[r2SCAN+U] Cl10Cs4Ti3 (Cmce): volume = 31 Å³/atom
[r2SCAN+rVV10] BeP2Sn (P-4m2): volume = 20 Å³/atom
[r2SCAN] AcFTe (P6_3/mmc): volume = 27 Å³/atom
[r2SCAN+rVV10] O84PbS12Te23 (P1): volume = 14 Å³/atom
[r2SCAN] O4SrW (P2_1/c): volume = 16 Å³/atom
[HSE06] AlO5SiV (Pnma): volume = 11 Å³/atom
[r2SCAN] B4Mg2Sc3 (P-3m1): volume = 14 Å³/atom
[r2SCAN] Fe2MnSi (P4_2/mmc): volume = 12 Å³/atom [expt.: Fe2MnSi (Fm-3m): volume = 10.92 Å³/atom (diffraction)]
[r2SCAN+D4] CdI2-type SiS2 (P-3m1): volume = 18 Å³/atom [expt.: SiS2 (I-42d): volume = 21.34 Å³/atom (diffraction)]
[r2SCAN+rVV10] As3CuMg2Sr2 (P6_3/mmc): volume = 24 Å³/atom
[r2SCAN+rVV10] K3OSb (Cm): volume = 30 Å³/atom
[r2SCAN] Ac2NNi (Cmcm): volume = 23 Å³/atom
[HSE06+D3] CdInPS (R3m): volume = 25 Å³/atom
[r2SCAN+rVV10] O3RaTi (Pm-3m): volume = 13 Å³/atom
[r2SCAN] Fe10GaB3 (Fm-3m): volume = 11 Å³/atom
[r2SCAN+U+rVV10] V2Si2O8(OH)2·H2O (P-1): volume = 12 Å³/atom
[r2SCAN] TaNiPt (Pmmn): volume = 14 Å³/atom
[r2SCAN] CaMgS4Si (Pnma): volume = 23 Å³/atom
[r2SCAN] Ca3NO3Y (I-42m): volume = 14 Å³/atom
[r2SCAN] Ta3Ga2N2 (P-6m2): volume = 14 Å³/atom
[r2SCANh] Zn3Be8GaTe12 (P1): volume = 25 Å³/atom
[r2SCAN+rVV10] GaKSe2 (I-4m2): volume = 26 Å³/atom
[r2SCAN] InO4Sb (I4_1md): volume = 12 Å³/atom
[r2SCAN] IrO4Sr (Pnma): volume = 15 Å³/atom
[r2SCAN] NbO6TaZn (Pbcn): volume = 11 Å³/atom
[r2SCAN] LiNi5Sn3 (P6_322): volume = 14 Å³/atom
[r2SCAN+rVV10] Br3Hg2I5Mo3 (P-1): volume = 32 Å³/atom
[r2SCAN] Y2ScO4 (Cmc21): volume = 13 Å³/atom
[r2SCAN] C41Si39 (P-42m): volume = 10 Å³/atom
[r2SCAN] AsHf3N4TeZr (P3m1): volume = 16 Å³/atom
[r2SCAN] Fe3Ir2 (C2/m): volume = 13 Å³/atom
[r2SCAN] HgIn2S4 (Fd-3m): volume = 23 Å³/atom [expt.: volume = 22.57 Å³/atom (diffraction)]